formula  symmetry  case  method  remark  result  experiment
willemite-II Si3N4  I-43d  -  revPBE  -  theoretical smallest direct gap 4.121 eV  Si3N4 (γ, spinel, Fd-3m): band gap 5.05 eV (direct)
MoCrTaC3  P3m1, trigonal  (0001) plane strained biaxially by +2%  PW91  -  density of states within about 0.2 eV of the Fermi level 0.447 states/eV per atom; spin polarisation near the Fermi level -3.95 %; largest spin moment on one atom 2.003 μB  -
alpha-Sn  Fd-3m  -  DFT-LDA  -  volume 33.8 Å³/atom  volume 34.19 Å³/atom (diffraction)
C15 V2Zr  Fd-3m, cubic  (001) plane strained biaxially by -1.2%  LDA+SOC  -  density of states within about 0.2 eV of the Fermi level 1.997 states/eV per atom  -
TiSe2O6  P21/c, monoclinic  +3% (100) biaxial strain, out-of-plane dimension fixed  SevenNet-0 (machine-learned potential)  without LO-TO splitting  highest zone-center phonon frequency 841 cm-1  -
MoGeSi  Cmcm  +3.38% shear strain between [100] and [010]  GGA-PBE  -  density of states within about 0.2 eV of the Fermi level 0.143 states/eV per atom; energy relative to the unstrained cell 8.442 meV/atom; shear stress 5.490 GPa  -
Ag3In2Sn  P4/mmm  +2.25% uniaxial strain along [100]  r²SCAN  -  volume 21.0 Å³/atom  -
Ca2TiSnO6  Pmm2  -  GGA-PBEsol  -  volume 12.5 Å³/atom  -
tetragonal PTO  -  -  GGA-PBE  -  lowest optical phonon at the zone centre (negative if imaginary) 94.91 cm⁻¹; mean electronic relative permittivity 6.149  electronic permittivity 7 (300 K)
WVSe4  -  two-dimensional structure, biaxially strained in plane by +1%  vdW-DF-cx  -  work function 5.51 eV  -
HgZn5O6  P3m1  -  GGA-PBEsol  doubtful: it includes the strain energy of another functional's geometry  formation energy -1.22 eV/atom  -
Sc3InO6  Cm, monoclinic  -  SCAN  doubtful: it includes the strain energy of another functional's geometry  formation energy -3.25 eV/atom  -